DFT results

At the r²SCAN level, a germanium substitutional on silicon in Al<sub>3</sub>MnSc<sub>3</sub>Si<sub>2</sub> in P31m (substituted fraction x = 1/6) (remark: not the ground state) shows a total magnetization of the cell of 5.347 μB.

At the MS0 level, zirconium nitride in P-62m shows an atomic volume of 13.2 Å³ per atom. When ZrN (Fm-3m) is measured, the volume is 11.99 Å³/atom (diffraction).

At the PBEsol level, a neutral arsenic vacancy defect (site 4 of 4) in Al<sub>2</sub>PAs in P3m1 (64-atom supercell) (remark: doubtful: the moment doesn't fit the electron count, so bands are partly filled on this k-mesh) shows a calculated largest energy gap near the Fermi level of 0.209 eV and a calculated electronic gap between occupied and empty levels of 0.000 eV.

At the r²SCAN level, a thin film exposing the (100) face of InNi<sub>2</sub>Sc<sub>2</sub> (roughly 7 angstroms thick, using the ordered phase's crystallographic axes, outermost nickel atoms replaced by palladium) shows a density of states within about 0.2 eV of the Fermi energy of 0.621 states/eV per atom.

At the HSE06 level, TaZrO<sub>4</sub>(001) in P2<sub>1</sub>/c (10.5 Å slab) (remark: doubtful: it includes the strain energy of another functional's geometry) shows a γ<sub>surf</sub> of 0.88 J/m2.

According to DSH, a neutral chlorine self-interstitial in lead chloride in Fm-3m (24-atom supercell) has a total magnetization of the cell of 1 μB and a max. atomic spin moment m<sub>s</sub> of 0.473 μB.

According to PBEsol+DMFT, Cu<sub>3</sub>BaO<sub>4</sub> in Cmmm has a largest paramagnetic-state d-shell local moment at long times of 0.457 μB and a largest unscreened (instantaneous) d-shell local moment of 0.909 μB.

At the r²SCAN level, Al<sub>5</sub>Ga(11-20) in P-6m2 (8.5 Å slab) (remark: doubtful) shows a density of states within about 0.2 eV of the Fermi energy of 0.345 states/eV per atom.

At the r²SCAN level, Ni<sub>5</sub>Si<sub>2</sub>(010) in Cccm (11.0 Å slab) shows a density of states within about 0.2 eV of the Fermi energy of 0.658 states/eV per atom.

According to optB88-vdW, a gold substitutional on silicon in nickel monosilicide in Pmmn (substituted fraction x = 1/16) (remark: doubtful: it includes the strain energy of another functional's geometry) has a substitution energy E<sub>sub</sub> of 0.84 eV.

According to r²SCAN, neutral antisite germanium on the magnesium sublattice (14-fold site) in SnRh<sub>4</sub>Mg<sub>2</sub>Ge in P4/mmm (vs. pure elements, 32 atoms/cell) has an E<sub>f</sub> of 1.58 eV.

At the HSE06 level, the (010) surface of La3Co2Ga3 in C2/m (8.7 Å film) (remark: doubtful: it includes the strain energy of another functional's geometry) shows a γ<sub>surf</sub> of 1.31 J/m2.